When Al₄PAs₃ (space group Pmm2, No. 25) is calculated with DFT (PBE), the calculated bandgap is 1.31 eV.
We ran r²SCAN+rVV10 on gadolinium yttrium silicide (GdYSi₄) (space group I4̄m2, No. 119) (+3.38% shear strain between [001] and [100]) and found that its total magnetic moment per atom is 1.16 μB/atom.
We ran SevenNet-0 (machine-learned potential) on HfSiC2 (space group P63mc) and found that its K_0 is 193 GPa.
When zinc-blende gallium bismide (space group F4̄3m, No. 216) (on the lattice of GaSb) is calculated with DFT (PBE) (remark: without LO-TO splitting), the highest phonon wavenumber at q = 0 (without LO–TO splitting) is 198 cm⁻¹.
We ran DFT (PBEsol) on coesite (SiO2) (space group C2/c) (-4.5% biaxial strain in the (001) plane) and found that its atomic volume is 10.8 Å³ per atom. When unstrained SiO2 (C2/c) is measured, the volume is 11.45 Å³/atom (diffraction).
When cobalt zinc oxide (CoZnO₂) (space group P3m1, No. 156) (P3m1 order with 33% unlike pairs) is calculated with DFT (PBEsol), the formation energy is -0.99 eV per atom.
We ran rigid-ion Morse (force field) on TiGeO₄ (space group Cmmm, No. 65) (at 2.5 GPa) and found that its atomic volume is 9.8 Å³ per atom.
When potassium lanthanum ruthenium sulfide (KLaRu₂S₆) (space group P4/mmm, No. 123) is calculated with DFT (PBE), the formation energy is -0.70 eV per atom.
We ran DFT (PBE) on ErMnBC (space group P4₁, No. 76) and found that its atomic volume is 13.1 Å³ per atom.
We ran HSEsol on tungsten molybdenum selenide (W₃MoSe₈) (space group Pmm2, No. 25) (-0.75% biaxial strain in the (010) plane) and found that its calculated direct band gap is 1.555 eV.
When 4H-germanium (+0.75% biaxial strain in the (10-10) plane) is calculated with DFT (PBEsol), the calculated bandgap is 0.00 eV.
When LiAsCr4O8 (space group Imm2) is calculated with hybrid DFT (HSE06), the calculated direct band gap is 3.026 eV and the largest atomic spin magnetic moment is 2.859 Bohr magnetons.
When strontium calcium copper antimonide (SrCaCu₂Sb₂) (space group P3̄m1, No. 164) is calculated with PET-OMat-S (machine-learned potential), the K_0 is 49 GPa.
When tantalum tungsten oxide (TaWO₅) (space group Amm2, No. 38) is calculated with DFT (PBEsol), the atomic volume is 13.5 Å³ per atom.
We ran DFT (PBE) on cubic lead titanium oxide (started as Pmmm) and found that its atomic volume is 12.5 Å³ per atom. In the lab, PbTiO3 (P4mm) shows a volume of 12.68 Å³/atom (298 K, diffraction).
When Al3Ni2 (space group R-3m) (+1% biaxial strain in the (11-20) plane) is calculated with DFT-LDA, the mean density of states in a window of roughly ±0.2 eV centred on E_F is 0.629 states/eV per atom.
When MnO (manganous oxide) (space group R3̄m, No. 166) (-1.5% biaxial strain in the (0001) plane, other dimensions held) is calculated with DFT (PBEsol), the average nearest-neighbor distance ⟨d_NN⟩ is 2.162 angstrom, the shortest O–neighbor distance in the first coordination shell is 2.162 angstrom and the maximum first-shell O–neighbour separation r_max is 2.162 angstrom.
When Pb2GeSiO8 (space group Pm) is calculated with SCAN (remark: doubtful: it includes the strain energy of another functional's geometry), the formation energy is -1.53 eV per atom.
When yttrium titanium oxide (YTiO₃) (space group P6₃/mmc, No. 194) is calculated with DFT (PBEsol), the mean density of states in a window of roughly ±0.2 eV centred on E_F is 0.487 states/eV per atom, the spin polarisation of the electronic states near the Fermi level is 44.28 % and the largest atomic spin magnetic moment is 0.183 Bohr magnetons. As measured, YTiO3 (Pnma) has an ordered moment of 0.77 μB (powder, for Ti, low temperature, neutron diffraction).
We ran GFN1-xTB (tight binding) on B₈N₆PAs (space group Pmm2, No. 25) (at 4.5 GPa) and found that its atomic volume is 9.2 Å³ per atom.
We ran DFT (PBEsol) on Hf₂Sn₂S₇Se (space group Cm, No. 8) (+1% uniaxial strain along [001]) and found that its calculated bandgap is 0.15 eV.
When indium gallium aluminum nitride (In₂GaAl₃N₆) (space group P31c, No. 159) is calculated with hybrid DFT (HSE06), the calculated bandgap is 2.61 eV.
We ran DFT (PBE) on sodium tantalum niobium oxide (Na₂TaNbO₆) (space group Fm3̄m, No. 225) and found that its lowest q = 0 optical phonon frequency ν_opt (minus sign if imaginary) is -128.7 cm⁻¹ and its mean clamped-ion dielectric constant is 5.678.
We ran DFT (PBE) on ilmenite-type LiAsO3 (space group R-3) and found that its electron effective mass m* is 0.54 m_0.
When V2FeAu (space group P4/mmm) (at 16 GPa) is calculated with DFT (PBEsol) (remark: doubtful), the total magnetic moment per atom is 0.14 μB/atom.
We ran GLLB-SC on chalcopyrite NaPN₂ (-0.8% biaxial strain in the (001) plane) and found that its calculated direct band gap is 7.920 eV.
When tantalum tungsten selenide (TaWSe₄) (space group C2/m, No. 12) (-1.5% biaxial strain in the (100) plane) is calculated with PBE+D3(BJ), the elastic strain energy is 6.639 meV/atom and the average in-plane stress (tensile positive) is -3.405 GPa.
We ran DFT-LDA on chromium iron cobalt nitride (CrFeCo₂N₄) (space group Cm, No. 8) and found that its mean density of states in a window of roughly ±0.2 eV centred on E_F is 0.718 states/eV per atom.
When lautite (CuAsS) (-1% biaxial strain in the (001) plane) is calculated with DFT (r2SCAN), the maximum first-shell Cu–neighbour separation r_max is 2.368 angstrom and the strain perpendicular to the (001) plane is 1.189 %.
We ran PBE+D3(BJ) on Rb₃HI₂ (space group P4/mmm, No. 123) (remark: doubtful) and found that its m_h* (harmonic average over directions) is 3.402 m_0.
When hafnium zirconium selenide (Hf₄ZrSe₁₀) (space group P3̄m1, No. 164) (-1.2% biaxial strain in the (0001) plane) is calculated with PBE+D3(BJ), the a is 3.678 angstrom, the c-axis lattice parameter is 30.47 angstrom, the density is 7.420 g/cc, the average nearest-neighbor distance ⟨d_NN⟩ is 2.661 angstrom, the shortest Hf–neighbor distance in the first coordination shell is 2.658 angstrom and the maximum first-shell Hf–neighbour separation r_max is 2.659 angstrom.
We ran PET-OMat-S (machine-learned potential) on AuCuSn₂ intermetallic (space group Pmma, No. 51) (remark: without LO-TO splitting) and found that its highest phonon wavenumber at q = 0 (without LO–TO splitting) is 191 cm⁻¹.